| Compound | Symmetry | Theory | Volume [Å³ per atom] | experiment |
|---|---|---|---|---|
| monoclinic C10H10Br2O2 | Cc, monoclinic | r²SCAN+rVV10 | 10.8 | volume 11.84 Å³/atom (295 K, diffraction) |
| NiCr2Te2 | Ibam | r²SCAN+rVV10 | 20.5 | - |
| orthorhombic Ho3Os | Pnma, orthorhombic | DFT-r2SCAN | 25.8 | - |
| tetragonal TiMnIrGa | I-4m2, tetragonal | DFT-r2SCAN | 14.4 | - |
| rhombohedral Ba3Rh7Si2 | R-3m, rhombohedral | DFT-r2SCAN | 19.0 | - |
| tetragonal La3Zn2 | I4/mmm, tetragonal | DFT-r2SCAN | 28.7 | - |
| YZnAl | Ima2 | DFT-r2SCAN | 20.5 | - |
| rhombohedral Am2Zr7O16 | R-3, rhombohedral | DFT-r2SCAN | 12.8 | - |
| monoclinic Ba2Ag2F7 | C2/m, monoclinic | DFT-r2SCAN | 17.1 | - |
| orthorhombic La7Pd2S2 | Imm2, orthorhombic | DFT-r2SCAN | 28.7 | - |
| Ba2IrGaN | P4/mmm | r²SCAN+rVV10 | 25.5 | - |
| monoclinic HfZrTiNi2Pd2As4 | Pm, monoclinic | DFT-r2SCAN | 16.6 | - |
| orthorhombic HfV6Ga6 | Immm, orthorhombic | DFT-r2SCAN | 15.5 | - |
| Na3NiPd2O6 | C2/m | r²SCAN+U | 10.9 | - |
| monoclinic PbSn(AsO4)2 | C2/m, monoclinic | DFT-r2SCAN | 14.5 | - |
| trigonal NiFe2Br6Cl2 | P-3, trigonal | r²SCAN+U+rVV10 | 29.6 | - |
| tetragonal Mn2TaAl | P4/mmm, tetragonal | DFT-r2SCAN | 14.5 | - |
| tetragonal MgNi4Ge6 | I-42m, tetragonal | DFT-r2SCAN | 15.2 | - |
| monoclinic Na2Sc2RhO6 | C2/m, monoclinic | DFT-r2SCAN | 12.4 | - |
| monoclinic RbLa2NbO6 | C2/m, monoclinic | DFT-r2SCAN | 16.2 | - |
| rhombohedral NbSb3(PO4)6 | R3, rhombohedral | DFT-r2SCAN | 13.9 | - |
| Hg3Ta2(SO4)F10 | Fdd2 | r²SCAN+rVV10 | 15.6 | - |
| Sc2PtAu | P4/mmm | DFT-r2SCAN | 18.5 | - |
| tetragonal ScPt6Zn | P4/mmm, tetragonal | DFT-r2SCAN | 15.2 | - |
| orthorhombic Ce3EuO4Cl4 | Pmm2, orthorhombic | r²SCAN+U | 18.7 | - |
| hexagonal Ti6RuSn2 | P-62m, hexagonal | DFT-r2SCAN | 17.9 | - |
| LaYSc | P4/nmm | DFT-r2SCAN | 32.4 | - |
| tetragonal CrNi7As2Te2 | I4/mmm, tetragonal | DFT-r2SCAN | 15.3 | - |
| monoclinic Hf2IrGe | P21/m, monoclinic | DFT-r2SCAN | 18.8 | - |
| rhombohedral Mg3Rh3In | R-3m, rhombohedral | DFT-r2SCAN | 17.1 | - |
| Cs2AuBr5 | I4mm | r²SCAN+rVV10 | 37.1 | - |
| monoclinic KMg2MoF8 | C2/m, monoclinic | r²SCAN+U | 14.5 | - |